- ordered Mg0.2Zn0.8Se0.4Te0.6 (R3m): DFT-r2SCAN cell volume per atom 27.1 Å³/atom
- Au4Si (I-42m): DFT-PBEsol formation energy per atom -0.05 eV per atom
- FeCo2Sn (P4/mmm), (001) in-plane biaxial strain of -1.6%: optPBE-vdW magnetic moment 1.29 Bohr magnetons per atom [experiment: FeCo2Sn (Fm-3m): saturation moment per atom = 1.295 μB (film, 5 K, magnetometry)]
- TiVGe2Si2 (F222): PET-OMat-S (machine-learned potential) shear modulus (VRH average) 103.3 GPa, E_Hill 248.8 GPa, VRH Poisson's ratio 0.204, longitudinal wave velocity of the polycrystalline aggregate 6.953 km s⁻¹, transverse sound velocity vt of the polycrystalline aggregate 4.240 km s⁻¹, θD from the mean sound velocity 572.3 K
- TaMoN (P4/nmm): DFT-r2SCAN near-Fermi-level density of states (DOS, window half-width ≈ 0.2 eV) 0.257 states/eV per atom
- Rh5Cu3 (Cmmm), at the lattice parameters of Pt5Cu3: DFT-r2SCAN near-Fermi-level density of states (DOS, window half-width ≈ 0.2 eV) 1.438 states/eV per atom, shear modulus (VRH average) 62.75 GPa, E_Hill 165.9 GPa, VRH Poisson's ratio 0.322, longitudinal wave velocity of the polycrystalline aggregate 4.776 km s⁻¹, transverse sound velocity vt of the polycrystalline aggregate 2.449 km s⁻¹
- Ir4CoAl5 (P4/mmm): DFT-PBEsol magnetic moment 0.03 Bohr magnetons per atom
- ordered Si0.25Ge0.75 (P3m1), (0001) in-plane biaxial strain of +3%: DFT (LDA) total energy per atom referenced to zero strain 21.74 meV/atom, mean in-plane normal stress in the tension-positive convention 5.108 GPa